Compound & Symmetry & Case & Functional & Remark & Result & expt. \\
\hline
Pb$_{3}$MgSe$_{4}$ (lead magnesium selenide) & #166 & under uniaxial strain of -1.5% in the [1$\bar{1}$00] direction & r2SCAN & - & hole effective mass (harmonic mean over directions) 0.176 m_0; strain-induced change in total energy 1.156 meV atom⁻¹; tension-positive uniaxial stress -0.884 GPa & - \\
C26H16S2 & P2/c & - & r2SCAN+D3(BJ) & - & volume 10 Å³/atom & volume 10.57 Å³/atom (173 K, diffraction) \\
Cu$_{2}$ZnSnS$_{4}$ (copper zinc tin sulfide) & #31 & under biaxial strain of +1.2% in the (010) plane & HSE06 & - & distance from copper to the furthest atom in its first coordination sphere 2.355 Å; ε$_{zz}$ (z normal to the (010) plane) -0.921 % & - \\
Co$_{2}$PdSiO$_{4}$ & #42 & under biaxial strain of +3% in the (001) plane & mBEEF & - & volume 12 Å³/atom & - \\
CS$_{2}$ & #64 & 1 GPa & HSE06+D3 & - & calculated band gap 3.9 eV & - \\
Mo-Pt-Pd-Cu compound MoPtPdCu & #216 & - & PET-OMat-S (machine-learned potential) & doubtful: the cell is unstable against strain in DFT & elastic stiffness constant C$_{11}$ 150.6 GPa; elastic stiffness constant C$_{12}$ 227.2 GPa; elastic stiffness constant C$_{44}$ 80.05 GPa & - \\
La-Ag-Ga compound LaAgGa & #194 & - & PBEsol & - & frequency of the lowest Γ-point optical mode (negative values denote imaginary frequencies) 47.58 cm⁻¹ & - \\
CaF$_6$Si & R$\bar{3}$, No. 148 & uniaxial strain ε = +1% along [0001] & HSE06+BSE & - & median optical transition energy E$_{med}$ 13.44 eV & - \\
Ru-Ir-Co compound Ru$_{4}$IrCo & #156 & under uniaxial strain of -2.4% in the [11$\bar{2}$0] direction & PBEsol+SOC & - & net spin moment 0.2 Bohr magnetons per atom & - \\
Co2B & P63/mmc & on the lattice of Pt2B & HSE06 & - & calculated band gap 0.0 eV & unstrained Co2B (I4/mcm): band gap 0 eV (a metal, no gap) \\
AlGeNO$_{2}$ & #74 & - & SevenNet-l3i5+D3(BJ) (machine-learned potential) & - & heat of formation -1.3 eV atom⁻¹ & - \\
InGa$_{4}$PAs$_{4}$ & #160 & - & HSE06 & - & calculated E$_{g}$ (direct) 0.938 eV & - \\
Mo & Pm-3n & - & AM05 & - & average DOS within approximately ±0.2 eV of the Fermi level 0.626 states/eV per atom & - \\
Nb$_{4}$PbGaC$_{2}$ (niobium lead gallium carbide) & #187 & - & v2-sregTM & - & reflectance at 589 nm 50.65 %; refractive index n (λ = 589 nm) 3.535; k at 589 nm 2.844; refractive index n (λ = 193 nm) 1.824; k at 193 nm 2.536 & - \\
Ga$_{3}$Al$_{5}$As$_{8}$ (gallium aluminum arsenide) & #8 & ordering with Cm symmetry, 50% of pairs unlike & HSE06@PBE & - & calculated E$_{g}$ (direct) 1.801 eV & - \\
zinc-blende SiGe & - & under uniaxial strain of -1% in the [001] direction & PBE0 & - & calculated E$_{g}$ (direct) 3.347 eV & - \\